First-principles data

Within r2SCAN+U+rVV10, RaFeBr4 (I4122) is found to have a formation energy per atom of -1.58 eV atom⁻¹.

La3Ag2Au (Cmmm) was studied in r2SCAN meta-GGA, where its formation energy per atom equals -0.46 eV atom⁻¹.

HoZn3 (Pnma) was studied in r2SCAN meta-GGA, where its formation energy per atom equals -0.41 eV atom⁻¹.

MgZr5Ni6 (Immm) was studied in r2SCAN meta-GGA, where its formation energy per atom equals -0.33 eV atom⁻¹.

Hg3Po2Br2 (I213) was studied in r2SCAN+rVV10, where its formation energy per atom equals -0.35 eV atom⁻¹.

Within r2SCAN+rVV10, C13H15NO3 (Cc) is found to have a formation energy per atom of -0.25 eV atom⁻¹.

Within r2SCAN meta-GGA, TiTa2Ru3 (P4/mmm) is found to have a formation energy per atom of -0.52 eV atom⁻¹.

YBi3V4O16 (C222) was studied in r2SCAN meta-GGA, where its formation energy per atom equals -2.41 eV atom⁻¹.

Within r2SCAN meta-GGA, SrPt3O4 (Pm-3n) is found to have a formation energy per atom of -1.21 eV atom⁻¹.

Sr3Pd2 (P4/mbm) was studied in r2SCAN meta-GGA, where its formation energy per atom equals -0.50 eV atom⁻¹.

LaFeCoC2 (I-4m2) was studied in r2SCAN meta-GGA, where its formation energy per atom equals -0.13 eV atom⁻¹.

Within r2SCAN meta-GGA, DyZnPO (R-3m) is found to have a formation energy per atom of -2.11 eV atom⁻¹.

Within r2SCAN meta-GGA, FrAm(SeO4)2 (P-1) is found to have a formation energy per atom of -1.53 eV atom⁻¹.

Sc5Mg4Pt4 (I4/m) was studied in r2SCAN meta-GGA, where its formation energy per atom equals -0.88 eV atom⁻¹.

LiCu(SO4)(OH) (P21/m) was studied in r2SCAN meta-GGA, where its formation energy per atom equals -1.46 eV atom⁻¹.

Measurements on CeGa2 (P6/mmm) find a formation enthalpy of -213.3 kJ/mol (high-temperature direct synthesis calorimetry). Within r2SCAN meta-GGA, CeGa2 (P6/mmm) is found to have a formation energy per atom of -0.72 eV atom⁻¹.

Within r2SCAN+U, Mg30NiAlO32 (P4/mmm) is found to have a formation energy per atom of -2.97 eV atom⁻¹.

C23H12OS2 (C2) was studied in r2SCAN+rVV10, where its formation energy per atom equals 0.06 eV atom⁻¹.

AsTe2 (C2/m) was studied in r2SCAN+rVV10, where its formation energy per atom equals 0.05 eV atom⁻¹.

FeNi5Sb (P4/mmm) was studied in r2SCAN meta-GGA, where its formation energy per atom equals -0.06 eV atom⁻¹.

SrPb2Br6 (C2/m) was studied in r2SCAN+rVV10, where its formation energy per atom equals -1.48 eV atom⁻¹.

Within r2SCAN meta-GGA, Sr2YRh4Sb3 (P-4m2) is found to have a formation energy per atom of -0.86 eV atom⁻¹.

MgZrAg2 (P4/mmm) was studied in r2SCAN meta-GGA, where its formation energy per atom equals -0.11 eV atom⁻¹.

Ba3Mg2In4 (C2/m) was studied in r2SCAN meta-GGA, where its formation energy per atom equals -0.46 eV atom⁻¹.